Computed values

| formula | space group | case | theory | remark | computed Eg (direct) [eV] | experiment |
|---|---|---|---|---|---|---|
| AlBNP | P-6m2 | - | PBE+D3(BJ) | - | 0.909 | - |
| SiO2 | Fddd | +3.6% [001] uniaxial strain | HSE06@PBE | - | 7.434 | unstrained SiO2 (P42/mnm): optical gap = 8.75 eV (single crystal, 290 K, optical absorption threshold) |
| Li2TaNbS6 | R3 | +2% biaxial strain in the (0001) plane | GGA-PBE | - | 1.031 | - |
| wurtzite MgS | P6_3mc | - | PBE0@PBE | - | 5.191 | - |
| ordered Hf0.5Ti0.5O2 | C2 | (001) plane strained biaxially by +2%, remaining dimensions unchanged | B3LYP | - | 4.873 | - |
| NaSbF6 | Fm-3m | uniaxially strained by +1.6% along [110], zero transverse strain | RPBE | - | 4.867 | - |
| Sb3GaSe4Te2 | - | two-dimensional (2D) nanosheet, +1% in-plane biaxial strain | PW91 | - | 0.493 | - |
| Li5HfP3 | C2/c | - | GGA-PBEsol | - | 1.053 | - |
| CsGaTe2 | C2/c | - | PBE+D3(BJ) | - | 1.440 | - |
| SnZrSe4 | I-4 | (001) plane strained biaxially by +3%, remaining dimensions unchanged | HSE06@PBE | - | 2.063 | - |
| geikielite (MgTiO3) | R-3 | external pressure of 6 GPa | PBE+rVV10L | - | 3.673 | MgTiO3 (geikielite, R-3) at ambient pressure: band gap = 3.7 eV |
| ordered Ge0.75Si0.25 | P3m1 | applied [0001]–[11-20] shear of +6.75% | SCAN | doubtful: the gap is so narrow that the bands may be crossed or inverted | 0.168 | - |
| ordered Hf0.25Zr0.75O2 | Cmmm | with the lattice vectors of HfSn3O8 | HSE06@PBE | - | 5.749 | - |
| Sr2ZrTiO6 | P4/mmm | - | GGA-PBEsol | - | 2.062 | - |
| CdHgZn2S4 | P3m1 | - | HSE | - | 1.686 | - |
| YSc3O6 | R3 | - | revPBE | - | 4.404 | - |
| ZrPtS4 | P2/m | +1.5% [010] uniaxial strain | HSE03 | - | 1.505 | - |
| Al8Te2Se3S3 | Cm | (100) plane strained biaxially by -2.25%, remaining dimensions unchanged | r²SCAN | - | 1.212 | - |
| SnBi2Te4 | - | two-dimensional (2D) nanosheet | r²SCAN | - | 1.076 | - |
| La2ScAlO6 | P-6m2 | - | PBEsol0 | - | 5.726 | - |
| Al8C4S3O | R3m | +0.5% biaxial strain in the (0001) plane | HSE06@PBE | - | 1.283 | - |
| HfSiO4 | F-43m | - | HSE06@PBE | - | 6.411 | - |
| In2PAs | P-4m2 | -1.5% biaxial strain in the (001) plane | HSE | - | 0.687 | - |
| wurtzite ZnTe | P63mc | - | PBE0@PBE | - | 2.609 | ZnTe (P63mc): band gap = 2.3 eV (nanostructure, micro-photoluminescence of single nanowires at room temperature) |
| 2H-WSe2 | - | (0001) plane strained biaxially by -3%, remaining dimensions unchanged | GLLB-SC | - | 1.995 | unstrained WSe2 (P63/mmc): smallest direct gap = 1.62 eV (300 K, piezoreflectance) |
| MgCdZnO3 | Cm | - | r2SCAN+D3(BJ) | - | 1.324 | - |
| AlTaO4 | Pbcn | - | GGA-PBE | - | 3.345 | - |
| Mg4CdZnO6 | P2/m | - | HSE06@PBE | - | 4.465 | - |
| M'-YTaO4 | - | - | HSE06@PBE | - | 6.407 | YTaO4 (C2/c): band gap = 5.0 eV (transmittance) |
| BN | Fmm2 | +3% (010) biaxial strain | HSE03 | - | 5.409 | BN (hexagonal (layered), P63/mmc): smallest direct gap = 6.42 eV (film, 300 K, photocurrent excitation spectroscopy) |
| ordered Cd0.5Zn0.5Se | R3m | +1% (0001) biaxial strain | HSE06@PBE | - | 1.593 | unstrained Cd0.5Zn0.5Se (alloy, F-43m): band gap = 2.1 eV (experimental value quoted from Adachi's 2009 compilation) |
| SnSi2Ge3 | Imm2 | +2.4% (001) biaxial strain | TASK | - | 1.131 | - |